First-principles data

We ran PBE+SOC on MoVC2 (space group P-3m1) and found that its density of states within about 0.2 eV of the Fermi level is 0.731 states/eV per atom and its mean Fermi velocity is 3.090 10⁵ m/s.

When tetragonal In2AlN3 (space group I-4m2, #119) is calculated with HSE06@PBE, the calculated band gap is 1.49 eV.

In experiments on unstrained Ag (P63/mmc), the volume is 18.04 Å³/atom (diffraction). When 4H-Ag (-4.5% biaxial strain in the (0001) plane) is calculated with r²SCAN, the volume is 16.3 Å³ per atom.

We ran GGA-PBE on hexagonal Li3P (space group P6_3/mmc, #194) (+2% biaxial strain in the (11-20) plane) and found that its electron effective mass is 0.30 electron masses.